Calculated properties

Crystal; Symmetry; System; Functional; Volume per atom [Å^3/atom]; measured
OsAs4; C2221; -; PET-OMat-S (machine-learned potential); 19.7; -
Ca3PN3; P4/mmm; -; MS0; 15.5; -
HfPtRhIn; F-43m; -; SevenNet-0 (machine-learned potential); 17.7; -
tetraarsenic pentasulfide; P21; -; r2SCAN+D3(BJ)-ATM; 26.3; As4S5 (P21/m): volume 25.16 Å³/atom (diffraction)
ZrNi6Al; P4/mmm; under an applied pressure of 4 GPa; DFT-HSE06; 11.6; -
Ga4GeP2Se; I-42m; -; DFT-PBEsol; 21.8; -
rocksalt lead(II) selenide; Fm-3m; under an applied pressure of 2 GPa; PET-MAD-S 1.6 (machine-learned potential); 28.5; PbSe (Fm-3m) at ambient pressure: volume 28.71 Å³/atom (diffraction)
scheelite yttrium niobate; -; -; SevenNet-l3i5 (machine-learned potential); 12.9; YNbO4 (C2/c): volume 12.22 Å³/atom (diffraction)
NbTe2Br2; P-1; -; rev-vdW-DF2; 30.1; -
Cs2MgH4; I4/mmm; (100) plane strained biaxially by +1.2%; MACE-MPA-0 (machine-learned potential); 19.8; unstrained Cs2MgH4 (Pnma): volume 23.59 Å³/atom (diffraction)
ordered RhZn0.5Mg0.5; P4/mmm; -; DFT (LDA); 13.5; -
LiHfIrGe; F-43m; -; MS2; 14.8; -
ordered Ba0.25Ca0.75O; Cmmm; -; DFT-PBEsol; 15.4; -
Mg2Hg3Se3Te2; R3m; -3% biaxial strain in the (0001) plane; PET-OMAD-S+D3(BJ) (machine-learned potential); 28.2; -
Heusler TiRu2Ga; -; -; DFT-HSE06; 13.8; -
AgMgRhH6; F-43m; -; AM05; 8.3; -